First-principles data

crystal	symmetry	case	theory	remark	result	measured
CsKWF₆	F4̄3m	-	r2SCAN	-	density of states within about 0.2 eV of the Fermi level 1.643 states/eV per atom	-
TaMoC₂	P4/mmm	-	LDA	-	density of states within about 0.2 eV of the Fermi level 0.470 states/eV per atom; mean Fermi velocity 6.755 10⁵ m/s	-
Hf₂ZrMoC₄	C2/m	-	LDA	-	density of states within about 0.2 eV of the Fermi level 0.358 states/eV per atom	-
WMo3	Pmma	+2.4% uniaxial strain along [001]	TPSS	-	density of states within about 0.2 eV of the Fermi level 0.569 states/eV per atom	-
Mn₂AuAl	Pmmm	biaxially strained by +1.5% in the (001) plane, cell otherwise fixed	PBEsol	-	density of states within about 0.2 eV of the Fermi level 0.801 states/eV per atom; mean Fermi velocity 3.059 10⁵ m/s; spin polarisation near the Fermi level -48.92 %; largest spin moment on one atom 3.045 μB; mean in-plane stress, positive in tension 3.654 GPa	-
ordered NiSi₀.₂₅Ge₀.₇₅	Pm	-	TPSS	-	density of states within about 0.2 eV of the Fermi level 0.307 states/eV per atom	-
In₆GaSb	P6̄m2	-	r2SCAN+SOC	-	density of states within about 0.2 eV of the Fermi level 0.507 states/eV per atom	-
ordered Sn₀.₂₅Si₀.₂₅Ge₀.₅	P3m1	ε_[112̄0] = -3%, uniaxial	PBE	-	density of states within about 0.2 eV of the Fermi level 0.063 states/eV per atom	-
PbSi2CGe2	P3m1	on the lattice of SnSi2CGe2	PW91	-	density of states within about 0.2 eV of the Fermi level 0.281 states/eV per atom	-
tetragonal FeTe	P4/nmm	-	LDA	-	density of states within about 0.2 eV of the Fermi level 0.845 states/eV per atom; mean Fermi velocity 2.649 10⁵ m/s; spin polarisation near the Fermi level -1.50 %; largest spin moment on one atom 1.877 μB	ordered moment 2 μB (for Fe, approximate value, slight excess Fe, neutron diffraction)
KFe₂As₂	I4/mmm	-	PBEsol	-	density of states within about 0.2 eV of the Fermi level 0.859 states/eV per atom; spin polarisation near the Fermi level -64.34 %; largest spin moment on one atom 0.958 μB	-
InAl₂N₂As	I4̄m2	lattice fixed to that of GaAl₂N₂As	rev-vdW-DF2	-	density of states within about 0.2 eV of the Fermi level 0.156 states/eV per atom	-
B2 AlRu	Pm-3m	on the lattice of TiRu	r2SCAN+SOC	-	density of states within about 0.2 eV of the Fermi level 0.844 states/eV per atom; mean Fermi velocity 5.159 10⁵ m/s; shear modulus (Hill average) 89.17 GPa; Young's modulus (Hill average) 223.3 GPa; elastic constant C11 249.7 GPa; elastic constant C12 100.5 GPa	unstrained AlRu (Pm-3m): shear modulus 106 GPa (polycrystal, experimental column of Table 8), Young's modulus 267 GPa
NaLiCo₂O₄	Pmm2	-2.4% uniaxial deformation along [001], cell otherwise fixed	PBEsol	doubtful	density of states within about 0.2 eV of the Fermi level 0.388 states/eV per atom	-
rutile tantalum dioxide	P4₂/mnm	-	LDA (VWN)	-	density of states within about 0.2 eV of the Fermi level 0.396 states/eV per atom	-
Ti2SiGe	Pmmm	-1.5% biaxial strain in the (001) plane, other dimensions held	PBEsol	-	density of states within about 0.2 eV of the Fermi level 0.583 states/eV per atom; energy relative to the unstrained cell 9.049 meV/atom; mean in-plane stress, positive in tension -5.856 GPa	-